Calculated properties

Task: estimate the GGA-PBE result for LaPd<sub>2</sub>Ge<sub>2</sub> in I4/mmm (uniaxial [100] strain of +2%).
Answer: V/N 20.3 A^3/atom

Q: What does PET-MAD-S 1.6 (machine-learned potential) give for CuCdGaO<sub>3</sub> in P3m1?
A: The V/N is 11.0 A^3/atom.

Q: What does r2SCAN+D3(BJ)-ATM give for 2H-WSSe?
A: The V/N is 19.4 A^3/atom.

Task: estimate the PET-MAD-S 1.6 (machine-learned potential) result for indium antimonide in P4/mmm (external pressure of 1 GPa).
Answer: V/N 28.1 A^3/atom
In experiments on InSb (F-43m) at ambient pressure, the volume is 34.12 Å³/atom (diffraction).

Q: What does PBEsol+D3(BJ) give for BaBiO<sub>2</sub>Br in I4mm (uniaxial [110] strain of +1%)?
A: The V/N is 21.4 A^3/atom.

Q: What does PET-OMat-S (machine-learned potential) give for ordered PtGe<sub>0.5</sub>Si<sub>0.5</sub> in Pmn2<sub>1</sub>?
A: The V/N is 16.1 A^3/atom.

Task: estimate the WC result for Ba<sub>2</sub>ZrTiO<sub>6</sub> in Pmm2.
Answer: V/N 13.8 A^3/atom

Task: estimate the SevenNet-l3i5 (machine-learned potential) result for BaCaZr<sub>2</sub>O<sub>6</sub> in P4/mmm.
Answer: V/N 14.9 A^3/atom

Task: estimate the DFT-LDA result for Mg2Zn5O7 in R3m.
Answer: V/N 11.6 A^3/atom

Task: estimate the MACE-MPA-0 (machine-learned potential) result for FePtPdNi in Pmmm.
Answer: V/N 13.7 A^3/atom

Task: estimate the r²SCAN result for AlNbRu<sub>6</sub> in P4/mmm ((001) plane strained biaxially by +3.6%).
Answer: V/N 14.4 A^3/atom

Task: estimate the r²SCAN result for zinc-blende HgSe in F-43m (+1.2% biaxial strain in the (111) plane).
Answer: V/N 29.9 A^3/atom
As measured, unstrained HgSe (F-43m) has a volume of 28.15 Å³/atom (diffraction).